{"formula": "KHg2InSe4", "sg": "I222", "xc": "DFT (r2SCAN)", "lattice constant a [Å]": 6.962, "unit cell dimension b [Å]": 8.226, "length of lattice vector c [Å]": 8.792, "ρ [g/cm3]": 5.745, "mean distance to the closest neighbouring atom [Å]": 2.636}
{"formula": "Cd4Zn2Se5Te", "sg": "P3m1", "case": "at a pressure of 1 GPa", "xc": "DFT (r2SCAN)", "lattice constant a [Å]": 4.233, "length of lattice vector c [Å]": 21.09, "ρ [g/cm3]": 5.597, "mean distance to the closest neighbouring atom [Å]": 2.580, "shortest center-to-vertex distance in the Se coordination polyhedron [Å]": 2.451, "longest Se bond length in the first coordination shell [Å]": 2.639}
{"formula": "h-GaTe", "case": "+2.4% uniaxial deformation along [1-100]", "xc": "r2SCAN+D3(BJ)", "lattice constant a [Å]": 4.137, "length of lattice vector c [Å]": 16.92, "ρ [g/cm3]": 5.304, "mean distance to the closest neighbouring atom [Å]": 2.548, "shortest center-to-vertex distance in the Te coordination polyhedron [Å]": 2.669, "longest Te bond length in the first coordination shell [Å]": 2.688, "lab value": "unstrained GaTe (hexagonal, layered, P63/mmc): a = 4.02, c = 16.71 Å; unstrained GaTe (monoclinic, C2/m): density = 5.44 g/cm³"}
{"formula": "Hf2ZrGeO8", "sg": "I-4", "xc": "hybrid DFT (HSE06)", "lattice constant a [Å]": 4.989, "length of lattice vector c [Å]": 10.44, "ρ [g/cm3]": 8.295, "mean distance to the closest neighbouring atom [Å]": 1.937}
{"formula": "Mg3MoP4", "sg": "Pmn21", "xc": "hybrid DFT (HSE06)", "lattice constant a [Å]": 8.135, "unit cell dimension b [Å]": 7.070, "length of lattice vector c [Å]": 6.561, "ρ [g/cm3]": 2.576, "mean distance to the closest neighbouring atom [Å]": 2.372, "shortest center-to-vertex distance in the Mg coordination polyhedron [Å]": 2.536}
{"formula": "ordered Mg0.5Zn0.5O", "sg": "P63mc", "xc": "DFT (r2SCAN)", "lattice constant a [Å]": 3.237, "length of lattice vector c [Å]": 10.43, "ρ [g/cm3]": 4.269, "mean distance to the closest neighbouring atom [Å]": 1.969, "shortest center-to-vertex distance in the O coordination polyhedron [Å]": 1.962, "longest O bond length in the first coordination shell [Å]": 1.984}
{"formula": "Ca3SnF2", "sg": "Cmcm", "xc": "DFT (r2SCAN)", "lattice constant a [Å]": 8.975, "unit cell dimension b [Å]": 11.61, "length of lattice vector c [Å]": 5.263, "ρ [g/cm3]": 3.353, "mean distance to the closest neighbouring atom [Å]": 2.456, "shortest center-to-vertex distance in the F coordination polyhedron [Å]": 2.276}
{"formula": "Zr2CoSi2", "sg": "C2/m", "case": "-1% uniaxial deformation along [100]", "xc": "DFT (r2SCAN)", "lattice constant a [Å]": 9.819, "unit cell dimension b [Å]": 3.887, "length of lattice vector c [Å]": 9.430, "ρ [g/cm3]": 6.246, "mean distance to the closest neighbouring atom [Å]": 2.464, "shortest center-to-vertex distance in the Si coordination polyhedron [Å]": 2.255}
{"formula": "Hf2Ti4CN5", "sg": "P3m1", "xc": "DFT (r2SCAN)", "lattice constant a [Å]": 3.088, "length of lattice vector c [Å]": 15.03, "ρ [g/cm3]": 8.433, "mean distance to the closest neighbouring atom [Å]": 2.165}
{"formula": "HfNb2Mo", "sg": "Cmmm", "xc": "DFT (PBEsol)", "remark": "doubtful: the k-mesh, or the interpolation on it, may be too coarse", "lattice constant a [Å]": 4.551, "unit cell dimension b [Å]": 4.561}
{"formula": "PtAu2", "sg": "I4/mmm", "xc": "DFT (r2SCAN)", "lattice constant a [Å]": 2.859, "length of lattice vector c [Å]": 12.26, "ρ [g/cm3]": 19.52, "mean distance to the closest neighbouring atom [Å]": 2.851}
{"formula": "stannite-type Cu2CdSnTe4", "case": "+1.6% uniaxial deformation along [001]", "xc": "DFT (r2SCAN)", "lattice constant a [Å]": 6.216, "length of lattice vector c [Å]": 12.57, "ρ [g/cm3]": 5.939, "mean distance to the closest neighbouring atom [Å]": 2.648, "shortest center-to-vertex distance in the Te coordination polyhedron [Å]": 2.588, "longest Te bond length in the first coordination shell [Å]": 2.842, "lab value": "unstrained Cu2CdSnTe4 (I-42m): a = 6.198, c = 12.256 Å (powder); unstrained Cu2CdSnTe4 (stannite, I-42m): density = 6.127 g/cm³ (300 K, X-ray)"}